When Sb$_{2}$S$_{2}$Se [#71] is calculated with mBJ, the optical reflectivity at a wavelength of 589 nm is 53.21 %, the refractive index at 589 nm is 4.973, the extinction coefficient κ (λ = 589 nm) is 2.614, the refractive index at 193 nm is 1.071 and the extinction coefficient κ (λ = 193 nm) is 1.388.

We ran LDA on Sr$_{3}$Bi$_{2}$ [#164] (remark: doubtful: it includes the strain energy of another functional's geometry) and found that its ΔH$_{f}$ is -0.9 eV/atom.

We ran PBEsol on CuNi$_{3}$Au$_{3}$In$_{3}$ [#156] and found that its cell volume per atom is 16 A^3/atom.

We ran r2SCAN on Pb3Cd2Te5 [R-3m] (remark: doubtful: the gap is so narrow that the bands may be inverted) and found that its orientationally averaged effective hole mass (harmonic average) is 0.586 m_0.

When Mo4NiGaC2 [P-6m2] (on the lattice of V4NiGaC2) is calculated with PBEsol, the optical reflectivity at a wavelength of 589 nm is 54.93 %, the refractive index at 589 nm is 3.023, the extinction coefficient κ (λ = 589 nm) is 3.263, the refractive index at 193 nm is 2.075 and the extinction coefficient κ (λ = 193 nm) is 2.508.

When Mn$_{4}$GaGe$_{3}$ [#146] is calculated with r2SCAN, the calculated band gap is 0.0 eV.

When Hf$_{2}$FePtSb$_{2}$ [#122] (+2.4% biaxial strain parallel to (001), zero out-of-plane strain) is calculated with r2SCAN, the avg. in-plane stress (+ = tension) is 7.576 GPa.

When Pd$_{5}$As [#12] is calculated with MACE-MPA-0 (machine-learned potential), the ΔH$_{f}$ is -0.3 eV/atom.

When FePdNi6 [P-6m2] is calculated with PBEsol, the density of states N(E) averaged over approximately E$_{F}$ ± 0.2 eV is 1.365 states/eV per atom, the electron spin polarization in an energy window around E$_{F}$ is -75.15 % and the largest atomic spin magnetic moment is 2.895 μB.

We ran LDA on Sc$_{5}$Sb$_{4}$Se [#87] and found that its density of states N(E) averaged over approximately E$_{F}$ ± 0.2 eV is 0.293 states/eV per atom.

When CaTaO$_{3}$ [#140] is calculated with PBEsol, the ΔH$_{f}$ is -2.9 eV/atom.

We ran r2SCAN on Zn$_{6}$CAs$_{2}$ [#162] (P = 10 GPa) and found that its density of states N(E) averaged over approximately E$_{F}$ ± 0.2 eV is 0.161 states/eV per atom.

When AlMnSb2O8 [Cmmm] is calculated with PET-OMat-S (machine-learned potential) (remark: without LO-TO splitting), the top zone-centre optical mode is 736 cm⁻¹.

We ran GLLB-SC on a two-dimensional crystal of CdCl$_{2}$ (remark: doubtful) and found that its orientationally averaged effective hole mass (harmonic average) is 1.307 m_0.

We ran r2SCAN on Pd$_{2}$AuBi$_{4}$ [#166] (P = 2 GPa) and found that its density of states N(E) averaged over approximately E$_{F}$ ± 0.2 eV is 0.364 states/eV per atom.

When Fe6CoNi5 [P2/m] is calculated with PET-OMat-S (machine-learned potential), the cell volume per atom is 11 A^3/atom.

When Fe$_{14}$CoNi [#139] is calculated with PBEsol, the cell volume per atom is 11 A^3/atom.

We ran LDA on CaCdOS [P63mc] (+0.5% uniaxial strain along [0001]) and found that its cell volume per atom is 19 A^3/atom.

When CoPt2 [I41/amd] (spins ferromagnetic) is calculated with r2SCAN, the cell volume per atom is 14 A^3/atom.

When Ni4Cu3Ag2 [Imm2] is calculated with PET-OMat-S (machine-learned potential), the VRH shear modulus G is 48.88 GPa, the Young's modulus (Voigt–Reuss–Hill average) is 132.1 GPa, the VRH Poisson's ratio is 0.351, the aggregate compressional wave velocity V$_{P}$ is 4.766 km/s, the polycrystalline transverse sound velocity is 2.281 km/s and the Debye temperature from elastic constants is 328.2 K.

When PtAg$_{3}$ [#139] is calculated with PET-OMAD-S (machine-learned potential), the elastic stiffness c44 is 62.55 GPa, the VRH Poisson's ratio is 0.364, the aggregate compressional wave velocity V$_{P}$ is 3.865 km/s, the polycrystalline transverse sound velocity is 1.786 km/s and the Debye temperature from elastic constants is 237.4 K.

We ran rVV10 on C$_{4}$H$_{4}$N$_{6}$S$_{2}$ [#15] (remark: doubtful: two programs disagree under rVV10) and found that its electron band mass is 5.70 m_0.

When CdGa$_{4}$Se$_{7}$ [#15] is calculated with GW (G0W0@r²SCAN), the calculated band gap is 1.0 eV.

When RuCo$_{2}$AlC [#123] is calculated with MACE-MPA-0 (machine-learned potential), the cell volume per atom is 11 A^3/atom.

When TaPtSe4 [P-3m1] (P-3m1 order with 50% unlike pairs) is calculated with vdW-DF2 (remark: doubtful: it includes the strain energy of another functional's geometry), the energy per atom referenced to the P-3m1-ordered phase with 0% unlike pairs is 16.96 meV atom⁻¹.

We ran mTASK on BaZnIn$_{6}$ [#123] and found that its density of states N(E) averaged over approximately E$_{F}$ ± 0.2 eV is 0.268 states/eV per atom.

When C4N5S3 (P-1) is measured, the volume is 13.91 Å³/atom (293 K, diffraction). We ran rVV10 on C$_{4}$N$_{5}$S$_{3}$ [#2] and found that its cell volume per atom is 14 A^3/atom.

When La$_{3}$RhAl$_{3}$Sn$_{2}$ [#189] is calculated with PBEsol+DMFT, the largest paramagnetic-state d-shell local moment at long times is 0.033 μB, the largest equal-time local magnetic moment of any d shell is 1.206 μB and the ratio of the quasiparticle effective mass to the band mass is 1.014.

When CaHf$_{2}$Pt$_{3}$ [#123] is calculated with HSE06 (remark: doubtful: it includes the strain energy of another functional's geometry), the ΔH$_{f}$ is -1.1 eV/atom.

We ran r2SCAN on MnRhCoGe [F-43m] and found that its density of states N(E) averaged over approximately E$_{F}$ ± 0.2 eV is 0.267 states/eV per atom, its mean magnitude of the group velocity on the Fermi surface is 6.577 10⁵ m/s, its electron spin polarization in an energy window around E$_{F}$ is 71.83 %, its VRH shear modulus G is 80.56 GPa, its Young's modulus (Voigt–Reuss–Hill average) is 212.6 GPa and its elastic stiffness c11 is 265.2 GPa.

We ran PET-OMAD-S (machine-learned potential) on Zr4RuN4 [I4/m] and found that its cell volume per atom is 12 A^3/atom.

When Au$_{3}$AgIn$_{2}$ [#156] is calculated with PBEsol, the cell volume per atom is 19 A^3/atom.